Crystal; Space group; Case; Functional; Remark; Result; lab value
Ag2TeS(110); Cmc21, No. 36; 12.2 Å film; DFT-r2SCAN; -; electron affinity 4.24 eV; -
RbMgSb; P4/nmm, No. 129; -; DFT (LDA); -; "harmonic mean of the directional hole effective masses 0.463 m0; arithmetic mean of the Voigt and Reuss shear moduli 14.81 GPa; VRH Young's modulus 37.31 GPa; elastic stiffness constant C11 57.36 GPa; elastic stiffness constant C12 8.94 GPa"; -
Po2Bi2S; R-3m, No. 166; -; PET-MAD-S 1.6+D3(BJ) (machine-learned potential); -; bulk modulus B0 36 GPa; -
TaVSi(001); Pnma, No. 62; 7.8 Å film; DFT-HSE06; doubtful: it includes the strain energy of another functional's geometry; specific surface energy 3.17 J m-2; -
Ir4Co3Ru2; Imm2; -; DFT-PBEsol; -; "mean density of states in a window of roughly ±0.4 eV centred on EF 1.194 states/eV per atom; ΔE_mix vs. I4/mmm Ir4Co5 and I4/mmm Ir4Ru5 33.35 meV atom⁻¹"; -
Ti2TaGe(110); P4/mmm, No. 123; 11.7 Å film; DFT-PBEsol; -; specific surface energy 2.00 J m-2; -
TiMo4S8Se2; -; 2D form; DFT-HSE06; doubtful; electron affinity 5.83 eV; -
KMnCl3(101); P4/mbm, No. 127; 8.1 Å film; DFT-PBEsol; not the ground state; total magnetic moment per atom 1.00 μB/atom; -
alpha-Si3N4; -; -; DFT (LDA); doubtful: it includes the strain energy of another functional's geometry; formation energy -1.40 eV per atom; formation enthalpy = -828.9 kJ/mol, or -1.227 eV/atom (α)
TaNbMoMn; P4mm; (110) surface, 6.6 Å film; DFT-HSE06; doubtful: it includes the strain energy of another functional's geometry; specific surface energy 1.93 J m-2; -
Hf3Ti2VN6; P3m1, No. 156; neutral vacant Ti site (Va_Ti) (site 2 of 2), 48-atom cell; r2SCAN+rVV10; doubtful: the cells may differ in a second way, such as a distortion that only some of them made, so their differences needn't come from the stated change; mean density of states in a window of roughly ±0.4 eV centred on EF 0.363 states/eV per atom; -
SrZrO3(001); C2/c, No. 15; 8.3 Å film; DFT-PBEsol; -; electron affinity 2.29 eV; -
CaV2O5; Pmmn, No. 59; Gd on the vanadium site (Gd_V), 1 in 8; DFT-PBEsol; -; "lattice constant a 3.614 Å; length of lattice vector b 11.32 Å; c-axis length 4.805 Å; mean dopant–nearest-neighbour distance 2.076 Å; change in average atomic volume 0.137 %"; -
ZrAg2In; Fm-3m, No. 225; neutral vacant In site (Va_In), 32-atom cell, from the pure elements; PET-OMat-S (machine-learned potential); -; E_f 1.56 eV; -
L12 MnNi3; -; Pb on the Mn site (Pb_Mn), 1 in 8; TM; doubtful: it includes the strain energy of another functional's geometry; substitution energy E_sub 1.25 eV; -
Ti3Ni3GeSi2(10-10); P-62m, No. 189; 10.5 Å film; DFT-HSE06; -; electron work function 3.59 eV; -
FeCo8; I4/mmm; (100) surface, 11.1 Å film; DFT-HSE06; doubtful: the run may have ended in a false, metastable or unconverged electronic or spin state; "mean density of states in a window of roughly ±0.2 eV centred on EF 0.261 states/eV per atom; spin polarization near the Fermi level -16.76 %; maximum site-projected spin moment 3.291 μB"; -
Zr2Ti2CrN5; I4mm, No. 107; neutral vacant Zr site (Va_Zr) (site 2 of 2), 50-atom cell, from the pure elements; MACE-MPA-0 (machine-learned potential); not the ground state; E_f 2.83 eV; -
Y6Ge2SnSe3; P-1; P substituting for Ge, 1 in 6; DFT-PBEsol; -; mean density of states in a window of roughly ±0.4 eV centred on EF 0.271 states/eV per atom; -
ScPdZn4; F-43m, No. 216; -; HSEsol+SOC; -; mean density of states in a window of roughly ±0.4 eV centred on EF 0.518 states/eV per atom; -
BaSn2F5I; Pmma, No. 51; S on the F site (S_F) (site 3 of 3), 1 in 20; WC; doubtful: the moment doesn't fit the electron count, so bands are partly filled on this k-mesh; "net spin magnetization integrated over the cell 0.660 μB; maximum site-projected spin moment 0.124 μB"; -
Nb6Al7; R-3m; -; HSE03; -; mean density of states in a window of roughly ±0.4 eV centred on EF 0.514 states/eV per atom; -
Ba6HfO8; Fm-3m, No. 225; neutral O interstitial (O_i), 30-atom cell, from the pure elements; DFT-PBEsol; -; E_f -0.46 eV; -
RhTeBr; C2/m; sheet, 3 layers; DFT (LDA); -; harmonic mean of the directional hole effective masses 2.434 m0; -
Ni2HfGe2; P4/nmm, No. 129; -; DFT-PBEsol; -; bulk modulus B0 161 GPa; -
Pb3Sn3S2Se4(10-10); P-3m1, No. 164; 7.3 Å film; DFT-r2SCAN; -; ionization potential (IP) 5.06 eV; -
Pt2Si; P31m, No. 157; Sn on the Pt site (Sn_Pt) (11-fold site), 1 in 18; DFT-PBEsol; -; mean density of states in a window of roughly ±0.4 eV centred on EF 0.247 states/eV per atom; -
Ti2Pt3Pd3; P63/mmc, No. 194; neutral antisite Ti on the Pd sublattice (Ti_Pd), 48-atom cell, from the pure elements; PET-MAD-S 1.6 (machine-learned potential); -; E_f -0.29 eV; -
CrMn2Ga; Fm-3m, No. 225; neutral vacant Mn site (Va_Mn), 32-atom cell; DFT-r2SCAN; -; "mean density of states in a window of roughly ±0.4 eV centred on EF 0.778 states/eV per atom; spin polarization near the Fermi level -14.70 %; net spin magnetization integrated over the cell 86.87 μB; maximum site-projected spin moment 3.965 μB"; -
Ti2Nb2C3N(11-20); R-3m, No. 166; 4.6 Å film; SevenNet-0 (machine-learned potential); -; specific surface energy 2.85 J m-2; -
ScCoGe; -; thin (10-10)-oriented layer, about 11 Å thick (on the ordered crystal's own axes), with Ti for the outermost Sc; DFT-r2SCAN; doubtful; electron work function 4.04 eV; -
Zn3Ta2O8; C2/c; Sn substituting for Ta, 1 in 4; optB86b-vdW; -; "calculated largest energy gap near the Fermi level 3.195 eV; calculated energy gap between occupied and unoccupied states 0.000 eV"; undoped Zn3Ta2O8 (C2/c): band gap = 4.5 eV (powder, UV-Vis diffuse reflectance)